At the DFT-r2SCAN level, bismuth scandium sulfide (BiScS3) in R3c (at a temperature of 300 K) shows an upper cut-off frequency enclosing 50% of the integrated spectral thermal conductivity κ(ω) of 32 1/cm and an upper cut-off frequency enclosing 90% of the integrated spectral thermal conductivity κ(ω) of 150 1/cm.

According to DFT-r2SCAN, D03 Cu3Al has a vib. free energy (50 K) of 34 meV per atom, a vib. free energy (100 K) of 30 meV per atom, a vib. free energy (200 K) of 12 meV per atom, a vib. free energy (298 K) of -17 meV per atom, a vib. free energy (600 K) of -146 meV per atom and a vib. free energy (1000 K) of -378 meV per atom.

According to DFT-r2SCAN, cadmium beryllium sulfide (Cd3BeS4) in I-42m has an ε_s of 9.

According to HSE06 + SOC, holes in half-Heusler YPtSb has a maximum power factor per unit relaxation time (PF/τ) at 300 K of 3.7 ×10¹⁰ W/(m K² s), a maximum power factor per unit relaxation time (PF/τ) at 600 K of 10 ×10¹⁰ W/(m K² s) and a maximum power factor per unit relaxation time (PF/τ) at 900 K of 19 ×10¹⁰ W/(m K² s).

At the DFT-r2SCAN level, tetragonal WO3 in P4/ncc (remark: has imaginary modes; without LO-TO splitting) shows a highest optical phonon frequency at Γ of 1077 1/cm.

At the DFT-r2SCAN level, strontium ruthenium germanide (SrRu2Ge2) in I4/mmm shows a λ of 0.21, a relative contribution of the three lowest phonon branches to λ of 43 %, a superconducting T_c of 0.00 K, an anisotropic superconducting transition temperature of 0.00 K, a phonon-enhanced Sommerfeld coefficient of 5.2 mJ/(K² mol of formula units) and a D(E_F) including both spins of 0.37 per eV per atom.

At the r2SCAN+rVV10 level, AgAuCl4 in C2/c shows an average volume per atom of 24 A^3/atom. Measurements on it find a volume of 24.88 Å³/atom (diffraction).

According to DFT-r2SCAN, beta-Rh2As has a nearest-neighbour bond length d(Rh–As) of 2.38 angstrom.

At the DFT-r2SCAN level, ThCr2Si2-type YIr2Si2 shows a plasma energy ħω_p of 4.5 eV, a root-mean-square Fermi velocity of 0.56 ×10⁶ m/s, a D(E_F) including both spins of 0.40 per eV per atom, a λ of 0.34, an electron-phonon coupling parameter for transport of 0.35 and a median phonon energy weighted by α_tr²F(ω)/ω of 17 meV.

At the DFT-r2SCAN level, strontium calcium oxide (SrCa3O4) in Pm-3m shows an electron polaron coupling constant α of 2.60, a conduction-band polaron binding energy of 171 meV, an e⁻ polaron eff. mass of 1.0 m_0, an α_h of 4.18, a hole polaron stabilization energy of 282 meV and a hole-polaron mass m_pol of 4.4 m_0.

According to DFT-r2SCAN, RbZn(HSeO3)2Br in P2/c has a c_V(298 K) of 0.475 J g⁻¹ K⁻¹.

According to r2SCAN+U, barium zirconium vanadium oxide (Ba2ZrVO6) in I4/mmm has a vib. free energy (50 K) of 56 meV per atom, a vib. free energy (100 K) of 54 meV per atom, a vib. free energy (200 K) of 43 meV per atom, a vib. free energy (298 K) of 24 meV per atom, a vib. free energy (600 K) of -73 meV per atom and a vib. free energy (1000 K) of -259 meV per atom.